Crystal	Space group	Case	Functional	Result	experiment
Ga3Co4Y5	Pm	(100) slab	DFT (r2SCAN)	surface formation energy 1.1 J/m^2	-
La2Si	P-62m	-	DFT (r2SCAN)	highest magnetic moment on any atom 0.27 μ_B; μ_0M 0.00 T; magnitude of the spin polarisation P at the Fermi energy 0.00 %; FM stabilisation energy against the most favourable competing order -12 meV per magnetic atom	-
chalcopyrite CuGaSe2	I-42d	-	r2SCAN+rVV10	formation energy from the elements -0.6 eV per atom	formation enthalpy = -316.6 kJ/mol
InAlO3	Pnma	-	DFT (LDA)	volume 10 Å³ per atom	-
TiP2	I4/mcm	(110) slab, sites: 1	RPA, on RPBE's structures	adsorption energy of CO in the random phase approximation -0.37 eV	-
EuSn(BO3)2	R-3	-	hybrid DFT (HSE06)	theoretical direct gap E_g^dir 1.67 eV	-
LaKF4	I41/amd	-	DFT (r2SCAN)	formation energy from the elements -4.0 eV per atom	-
Cs7SbTe2	P21/m	-	r2SCAN+rVV10	mass per unit volume 4.05 g/cm³; E_compound − E_competing phases 16 meV per atom; atomization energy per atom 2.29 eV per atom	-
Lu2Ca3Ge5	Pnma	(310) slab	DFT (r2SCAN)	surface formation energy 0.9 J/m^2	-
Al2SmLaO6	Pmn21	(001) slab	DFT (r2SCAN)	surface formation energy 1.8 J/m^2	-
Cu2Hf	I4/mmm	(110) slab	DFT (r2SCAN)	surface formation energy 1.6 J/m^2	-
V3Ni2CuSr2O12	C2/c	-	r2SCAN+U	theoretical energy gap 1.5 eV	-
Cd2Rb2AsI3	P-4m2	-	r2SCAN+rVV10	volume 38 Å³ per atom	-
Al16InAg15Te8S24	P1	-	r2SCANh	volume 24 Å³ per atom	-
Sm2Pr3Ge3	P4/m	(121) slab	DFT (r2SCAN)	surface formation energy 1.0 J/m^2	-
Zr2KRb2I7	C2/c	-	r2SCAN+rVV10	volume 39 Å³ per atom	-
TiPbGeO6	P21/c	-	hybrid DFT (HSE06)	theoretical energy gap 3.1 eV	-
Hg2Co2Ta3	I4/mmm	-	DFT (r2SCAN)	modulus of rigidity 40 GPa; Young's modulus E 109 GPa	-
MgSc8S14H6Se2	C2	(001) slab	DFT (r2SCAN)	ionization potential 6.4 eV	-
Cr3Si5B	Cmcm	-	DFT (r2SCAN)	bulk elastic modulus 212 GPa	-
ScKGeO4	Pnma	spin polarisation off	r2SCAN+rVV10	theoretical energy gap 4.6 eV	-
Al2Hf	Fd-3m	(100) slab	DFT (r2SCAN)	E_vac − E_F 3.8 eV	-
NiAs-type TiSb	-	-	DFT (r2SCAN)	formation energy from the elements -0.6 eV per atom	formation enthalpy = -126.6 kJ/mol (powder, 298 K, high-temperature direct synthesis calorimetry)
Be2ZnS3	Cmc21	start: r²SCAN	G0W0@r2SCAN	minimum direct G0W0 band gap (r2SCAN starting point) 5.58 eV; energy of the minimum direct gap above E_g in r²SCAN-based G₀W₀ 0.17 eV	-